{"formula": "hexagonal molybdenum mononitride (MoN)", "sg": "No. 194", "xc": "PBEsol+DMFT", "largest paramagnetic-state d-shell local moment at long times [μ_B]": 0.064, "max. instantaneous d moment [μ_B]": 1.669, "quasiparticle mass enhancement 1/Z": 1.111}
{"formula": "tetragonal MnPbAl2", "sg": "No. 139", "xc": "LDA+SOC", "DOS within ~0.2 eV of EF [states/eV per atom]": 0.491, "maximum atom-resolved spin moment [μ_B]": 3.185, "highest atom-resolved orbital moment mL in absolute value [μ_B]": 0.096}
{"formula": "monoclinic Ta10VMo", "sg": "No. 12", "xc": "HSE06", "ΔHf [eV/atom]": 0.0}
{"formula": "tetragonal TaRh2Zn", "sg": "No. 139", "xc": "PBEsol", "remark": "without LO-TO splitting", "ω_max(Γ) [1/cm]": 218}
{"formula": "monoclinic Ta2CrMn2Re", "sg": "No. 12", "xc": "r2SCAN", "remark": "doubtful; without LO-TO splitting", "ω_max(Γ) [1/cm]": 380}
{"formula": "cubic ScAuGe", "sg": "No. 216", "xc": "r2SCAN", "volumetric mass density [g/cm3]": 8.605, "mean NN distance [Å]": 2.701, "unit-cell edge length a [Å]": 6.239, "average distance from the Ge site to its 4 nearest neighbors [Å]": 2.701}
{"formula": "hexagonal ZnMoN2", "sg": "No. 194", "xc": "AM05", "remark": "doubtful: the gap is so narrow that the bands may be inverted", "electron effective mass m* [m_e]": 0.49}
{"formula": "tetragonal MnReRh4Al6", "sg": "No. 139", "xc": "PBEsol+SOC", "net spin moment [μB per atom]": 0.2}
{"formula": "LuRhPtAu", "sg": "Pmmm", "xc": "SCAN+rVV10", "volume [Å^3/atom]": 16}
{"formula": "Cd3MgSe2Te2", "sg": "P3m1", "xc": "PBEsol", "minimum optical phonon frequency ω_min at the Γ point (imaginary modes negative) [1/cm]": 24.42, "directionally averaged lattice thermal conductivity κL at room temperature [W m-1 K-1]": 3.931, "κL perpendicular to c at room temperature [W m-1 K-1]": 4.140, "lattice contribution to the c-axis thermal conductivity at room temperature [W m-1 K-1]": 3.513, "lattice thermal conductivity (κxx + κyy + κzz)/3 at room temperature with one isotope per element [W m-1 K-1]": 3.998}
{"formula": "CuIn2AsS2", "sg": "I-4m2", "xc": "HSE06", "calculated band-gap energy [eV]": 0.7}
{"formula": "cubic LiZrRhGe", "sg": "No. 216", "xc": "r2SCAN", "volumetric mass density [g/cm3]": 7.547, "mean NN distance [Å]": 2.694, "unit-cell edge length a [Å]": 6.222, "average distance from the Zr site to its 8 nearest neighbors [Å]": 2.694}
{"formula": "tetragonal AgLaZnIn2", "sg": "No. 119", "xc": "HISS+SOC", "DOS within ~0.2 eV of EF [states/eV per atom]": 0.340}
{"formula": "hexagonal BaPdSn", "sg": "No. 194", "case": "on the lattice of BaCuSn", "xc": "PBEsol", "DOS within ~0.2 eV of EF [states/eV per atom]": 0.957, "isotropically averaged Drude plasma energy [eV]": 4.388, "Drude ħω_p (ab-plane component) [eV]": 5.124, "intraband plasma energy for polarisation parallel to the c axis [eV]": 2.294, "(ρλ)_avg over directions [10⁻¹⁶ Ω m²]": 14.26, "ρ0λ within the basal plane [10⁻¹⁶ Ω m²]": 11.68}
{"formula": "trigonal ZnPb2Se3", "sg": "No. 164", "xc": "SevenNet-l3i5 (machine-learned potential)", "minimum optical phonon frequency ω_min at the Γ point (imaginary modes negative) [1/cm]": -53.94}
{"formula": "tetragonal Sn5S4Se", "sg": "No. 139", "xc": "r2SCAN", "ΔHf [eV/atom]": -0.4}
{"formula": "tetragonal Sc2ZnIn", "sg": "No. 123", "case": "+4.5% shear strain between [100] and [001]", "xc": "HSE06", "calculated band-gap energy [eV]": 0.0}
{"formula": "tetragonal ZrHfZn", "sg": "No. 107", "xc": "N12", "minimum optical phonon frequency ω_min at the Γ point (imaginary modes negative) [1/cm]": 139.1}
{"formula": "tetragonal ZrRu4Zn2Ge", "sg": "No. 123", "xc": "AM05", "DOS within ~0.2 eV of EF [states/eV per atom]": 0.963}
{"formula": "rhombohedral GaInSSe", "sg": "No. 160", "xc": "MACE-MPA-0 (machine-learned potential)", "remark": "doubtful: it relaxed to a cell whose proportions differ from the given one's by over 8%", "ΔHf [eV/atom]": -0.4}
{"formula": "cubic Y3InN", "sg": "No. 221", "case": "+0.75% biaxial strain in the (001) plane", "xc": "HSE06", "volume [Å^3/atom]": 22}
{"formula": "tetragonal CePdGa6", "sg": "No. 123", "xc": "PBEsol", "volumetric mass density [g/cm3]": 7.617, "mean NN distance [Å]": 2.587, "unit-cell edge length a [Å]": 4.313, "lattice parameter c [Å]": 7.793, "average distance from the Ce site to its 16 nearest neighbors [Å]": 3.299, "experiment": "a = 4.35, c = 7.922 Å (single crystal, single-crystal X-ray diffraction)"}
{"formula": "LaNbO4", "sg": "P2/c", "case": "on the lattice of LuNbO4", "xc": "HSE06", "calculated Eg (direct) [eV]": 5.439, "experiment": "LaNbO4 (C2/c): optical gap 4.35 eV (from a fit that allows for excitons, at an unstated temperature, by diffuse reflectance, on a powder)"}
{"formula": "orthorhombic zinc orthotitanate (Zn2TiO4)", "sg": "No. 74", "xc": "r²SCAN+rVV10", "ΔHf [eV/atom]": -2.4, "experiment": "Zn2TiO4 (Fd-3m): formation enthalpy -1650 kJ/mol (298 K, experimental value quoted from Kubaschewski's tables)"}